* alpha-trimagnesium diantimonide, -0.5% biaxial strain in the (11-20) plane: PET-OMat-S (machine-learned potential) volume 26.4 Å³/atom [experimental value: unstrained Mg3Sb2 (P-3m1): volume = 26.18 Å³/atom (diffraction)]
* orthorhombic NaLaZr<sub>2</sub>O<sub>6</sub> (Pmma, no. 51), +3.6% biaxial strain in the (010) plane: r²SCAN volume 14.2 Å³/atom